WTi5C4Si2 [P3m1, trigonal], point defect V_Ti× (site 5 of 5), 48 atoms/cell
functional: HSE06
electronic DOS in a window of about ±0.4 eV centered on the Fermi energy: 0.255 states/eV per atom

Co5Pd2 (001) surface [C2/m, monoclinic], 15.1 Å thick film
functional: PET-OMat-S (machine-learned potential)
surface energy γ: 1.72 J/m²

LaFeAl4 [Pmma], (001) surface, 13.8 Å film
functional: PBEsol
surface energy γ: 1.27 J/m²

Zr2Cu3AgSi4 [C222]
functional: r2SCAN
electronic DOS in a window of about ±0.4 eV centered on the Fermi energy: 0.251 states/eV per atom
formation energy referenced to the I4/mmm phases of ZrCu2Si2 and ZrAg2Si2: 24.59 meV atom⁻¹

Np [Pnma, orthorhombic]
functional: PBEsol
cell volume per atom: 17.6 Å^3/atom
observed: volume 19.22 Å³/atom (diffraction)

hexagonal-diamond Ge [P63/mmc], Au substituting for Ge, 1 in 48
functional: LDA
remark: doubtful: it includes the strain energy of another functional's geometry
substitutional energy: 1.01 eV

CuMoO4-III [P-1], H substituting for O (next to 1 Cu and 2 Mo), 12.5% H
functional: r2SCAN
remark: not the ground state
lattice constant a: 4.639 Å
lattice parameter b: 4.809 Å
length of lattice vector c: 5.875 Å
average nearest-neighbor distance at the 3-coordinate dopant site: 2.007 Å
ΔV/V (per-atom volumes): -2.170 %

Hf2TiCrC4 [C2/m, monoclinic]
functional: MACE-MPA-0 (machine-learned potential)
lowest optical-branch frequency at the BZ center (negative for an imaginary mode): 98.52 cm^-1

Rb2K2Mg4BiSb3 [I4mm, tetragonal]
functional: PET-OMAD-S (machine-learned potential)
formation energy from the elements: -0.57 eV per atom

Ta2W3S5Se5 [Cm, monoclinic], point defect V_S× (site 2 of 5), 30-atom supercell, elemental reference states
functional: r2SCAN+D3(BJ)
ΔEf: 3.58 eV

Mg2Ga2Al3 [C2/m]
functional: PET-OMat-S (machine-learned potential)
cell volume per atom: 18.8 Å^3/atom

Fe3Ni3Pd2 [Cmmm, orthorhombic]
functional: PET-OMat-S (machine-learned potential)
cell volume per atom: 12.4 Å^3/atom

Ti5Te4 (110) surface [I4/m, tetragonal], 7.1 Å thick film
functional: HSE06
theoretical electronic band gap: 0.00 eV

MgZnS2 [Pnma, orthorhombic]
functional: LDA
remark: doubtful: it includes the strain energy of another functional's geometry
formation energy from the elements: -1.11 eV per atom

In2BSb3 (100) surface [I-4m2, tetragonal], 4.2 Å thick film
functional: r2SCAN
surface energy γ: 0.37 J/m²

Nb4WCr3N4 [Amm2], neutral N vacancy (site 3 of 3), 24-atom cell, from the pure elements
functional: LDA
remark: doubtful: it includes the strain energy of another functional's geometry
ΔEf: 3.45 eV

LaPt (110) surface [Fm-3m, cubic], 4.2 Å thick film
functional: sX-LDA
remark: doubtful: it includes the strain energy of another functional's geometry
surface energy γ: 1.05 J/m²

Sb4STe5 [C2/m, monoclinic]
functional: rSCAN
remark: doubtful: it includes the strain energy of another functional's geometry
formation energy from the elements: -0.13 eV per atom

Cd4HgSeTe4 (010) surface [Cm, monoclinic], 4.5 Å thick film
functional: PBEsol
CBM depth below vacuum: 3.55 eV

Ba2LaRuO6 [P-1], neutral O vacancy (site 3 of 3), 30-atom cell
functional: vdW-DF
remark: not the ground state
theoretical energy separation between the highest filled and lowest empty states: 0.000 eV

In4AsP3S4 [Cm, monoclinic]
functional: PBEsol
formation energy from the elements: -0.31 eV per atom

Bi4TeSe5 [Cm, monoclinic]
functional: HSE06+D3(BJ)
remark: doubtful: it includes the strain energy of another functional's geometry
formation energy referenced to the R3m phases of Bi2Te3 and Bi2Se3: 0.976 meV atom⁻¹

La2RuNi3Si4 [P-4m2, tetragonal], point defect Cu_Ru, 1 out of 4
functional: PBEsol
electronic DOS in a window of about ±0.4 eV centered on the Fermi energy: 0.535 states/eV per atom

MgY2Sc, (110)-oriented slab, ca. 7 Å thick, outermost magnesium exchanged for cadmium
functional: PBEsol
electronic DOS in a window of about ±0.2 eV centered on the Fermi energy: 1.735 states/eV per atom

In3Al3P5Sb [Cm, monoclinic], point defect V_P× (site 1 of 5), 36 atoms/cell
functional: HSE06
remark: doubtful
theoretical largest energy gap near the Fermi level: 0.709 eV
M_tot per cell: 0.500 μ_B
highest spin magnetic moment among all atomic sites: 0.065 μ_B

Fr5Br2I3 [C2/m, monoclinic]
functional: r2SCAN
formation energy from the elements: -1.91 eV per atom

Ca2RhAgN [P4/mmm, tetragonal], point defect Zr_Ca, 1 out of 12
functional: r2SCAN
electronic DOS in a window of about ±0.4 eV centered on the Fermi energy: 0.381 states/eV per atom

Co2PdNi (11-20) surface [P-6m2, hexagonal], 5.1 Å thick film
functional: PBEsol+DMFT
theoretical electronic band gap: 0.00 eV

Y4RuIr2 [R-3m, rhombohedral], point defect Ir_i×, 28-atom supercell, elemental reference states
functional: r2SCAN+SOC
remark: doubtful: it includes the strain energy of another functional's geometry
ΔEf: -1.04 eV

pyrite-type GeN2 [Pa-3], (001) surface, 9.4 Å film
functional: HSE06
theoretical electronic band gap: 2.37 eV

Ta2NbWS8 [P3m1], Cl substituting for S (site 4 of 8), 1 in 32
functional: GAM
remark: doubtful: the cells may differ in a second way, such as a distortion that only some of them made, so their differences needn't come from the stated change
electronic DOS in a window of about ±0.4 eV centered on the Fermi energy: 0.447 states/eV per atom

Sr2ZnPAs [Cmc21]
functional: HISS
remark: doubtful
CBM effective mass: 0.22 m_0